Q: What does PBEsol give for a sheet of SnSeTe (remark: doubtful)?
A: The workfunction is 4.94 eV.

Task: estimate the PET-MAD-S 1.6 (machine-learned potential) result for MgCuPCl (I-4m2, #119).
Answer: cell volume per atom 18.2 Å^3/atom

Q: What does PW91 give for Pb2HfTiO6 (Amm2, #38)?
A: The cell volume per atom is 14.0 Å^3/atom.

Task: estimate the PBEsol result for a sheet of ReMoSe4.
Answer: ΔEf -0.42 eV per atom

Task: estimate the PET-MAD-S 1.6 (machine-learned potential) result for NaGaS2 (I-42d, #122).
Answer: softest optical mode frequency at q = 0 (negative if unstable) 87.98 cm-1

Q: What does PET-MAD-S 1.6 (machine-learned potential) give for B5N4P (R3m, #160) ((0001) biaxial strain, ε = -4.5%)?
A: The E_strain is 61.01 meV per atom and the average of the two in-plane principal stresses (tension taken as positive) is -31.58 GPa.

Task: estimate the PBEsol result for In2GaAlS6 (Cm) (remark: doubtful).
Answer: hole eff. mass (directional harmonic avg.) 0.685 m₀

Experiment gives MgZnO2 (alloy, P63mc) a band gap of 4.5 eV (film).
Q: What does GW (G0W0 from PBE) give for MgZnO2 (P3m1, #156) ((0001) biaxial strain, ε = -3%)?
A: The calculated smallest valence-to-conduction band gap at the same k-point is 3.602 eV.

Q: What does PBEsol give for RuAl3 (P4/mmm)?
A: The cell volume per atom is 14.1 Å^3/atom.

Task: estimate the PBEsol result for Ru5Ir (R32) (-3% uniaxial strain along [11-20]).
Answer: cell volume per atom 13.2 Å^3/atom

Task: estimate the PBEsol result for Ag6TeSe5 (P3m1, #156) (uniaxial strain ε = +0.75% along [0001]).
Answer: density of states N(E) averaged over approximately EF ± 0.4 eV 0.336 states/eV per atom, E_strain 0.255 meV per atom and uniaxial normal stress (compression negative) 0.506 GPa

Task: estimate the PET-OMAD-S (machine-learned potential) result for PtPdIn2 (C2/m, #12) (remark: without LO-TO splitting).
Answer: highest-frequency Γ mode without LO–TO splitting 194 cm-1

Task: estimate the PBE result for BaCaH4 (Pmn21).
Answer: cell volume per atom 15.4 Å^3/atom

Task: estimate the PBEsol result for CuZnW2O8 (P2, #3).
Answer: calculated density 7.986 g/cc, average nearest-neighbor distance ⟨dNN⟩ 1.876 Å, cell parameter a 4.631 Å, lattice constant b 5.735 Å, cell length c 4.893 Å and β (conventional cell) 91.72 deg

Task: estimate the MACE-MPA-0 (machine-learned potential) result for Ir2Co5Ni (C2/m, #12) (uniaxial strain ε = +1.6% along [100]).
Answer: E_strain 3.129 meV per atom and uniaxial normal stress (compression negative) 5.130 GPa

Q: What does rev-vdW-DF2 give for PbSi2C2Sn (P3m1, #156) ((0001) biaxial strain, ε = -1.5%)?
A: The cell volume per atom is 16.4 Å^3/atom.

Q: What does PET-OMAD-S (machine-learned potential) give for ScInO3 (R3c, #161) ((0001) biaxial strain, ε = -1.5%)?
A: The softest optical mode frequency at q = 0 (negative if unstable) is 140.6 cm-1.

Task: estimate the PBEsol result for In2Ga5N7 (I-4m2, #119) ((001) biaxial strain, ε = +0.8%).
Answer: E_strain 0.996 meV per atom and average of the two in-plane principal stresses (tension taken as positive) 1.674 GPa

Task: estimate the PBEsol result for BaSnHf2O6 (P4/mmm, #123).
Answer: softest optical mode frequency at q = 0 (negative if unstable) -131.7 cm-1

Q: What does PBE give for InGa3Al2Sb6 (P3m1, #156)?
A: The incompressibility is 44 GPa.

Q: What does PET-MAD-S 1.6 (machine-learned potential) give for TaNbC2 (P3m1, #156)?
A: The isotropic shear modulus μ (Hill approximation) is 130.9 GPa, the Young's modulus E in the Hill approximation is 331.8 GPa, the single-crystal elastic constant C11 is 405.3 GPa, the single-crystal elastic constant C12 is 128.2 GPa, the single-crystal elastic constant C13 is 181.3 GPa and the single-crystal elastic constant C33 is 350.6 GPa.

Q: What does PBEsol give for Ruddlesden-Popper distrontium stannate (I4/mmm, #139) (ε_biax = +2.4% in the (100) plane, all other strains zero)?
A: The softest optical mode frequency at q = 0 (negative if unstable) is 57.63 cm-1.

Task: estimate the PBEsol result for chalcopyrite CuGaSe2 (I-42d) (at 6 GPa).
Answer: softest optical mode frequency at q = 0 (negative if unstable) 50.01 cm-1

Task: estimate the MACE-MPA-0 (machine-learned potential) result for Ta2ZrCN2 (Pm, #6) (remark: without LO-TO splitting).
Answer: highest-frequency Γ mode without LO–TO splitting 544 cm-1

Task: estimate the LDA result for Cu2ClBr (P3m1, #156).
Answer: cell volume per atom 19.2 Å^3/atom

Q: What does LDA give for Li3PS2Se2 (Fmm2) (remark: doubtful: it relaxed to a cell whose proportions differ from the given one's by over 8%)?
A: The cell volume per atom is 17.9 Å^3/atom.

Task: estimate the PBEsol result for chalcopyrite CdGeAs2 (I-42d) (+1.5% biaxial strain in the (001) plane, other dimensions held).
Answer: E_strain 4.473 meV per atom and average of the two in-plane principal stresses (tension taken as positive) 1.935 GPa

Task: estimate the PBEsol result for GeSi2C3 (P3m1, #156).
Answer: ΔEf 0.14 eV per atom

Task: estimate the GFN1-xTB (tight binding) result for Ge3Si (P-4m2, #115).
Answer: softest optical mode frequency at q = 0 (negative if unstable) 70.06 cm-1

Q: What does r2SCAN+rVV10 give for NbCu (R-3m)?
A: The density of states N(E) averaged over approximately EF ± 0.2 eV is 0.855 states/eV per atom.

Q: What does PBEsol give for PbSrTi2O6 (Fm-3m)?
A: The Hill-averaged Poisson ratio is 0.260, the longitudinal wave speed cL in a polycrystal is 6.991 km s⁻¹, the shear sound speed (polycrystalline) is 3.982 km s⁻¹ and the Debye temperature from elastic constants is 576.4 K.

Task: estimate the PBEsol result for Al5PAs4 (I-4, #82) ((001) biaxial strain, ε = -3%).
Answer: out-of-plane strain ε⊥ for the (001) orientation 2.949 %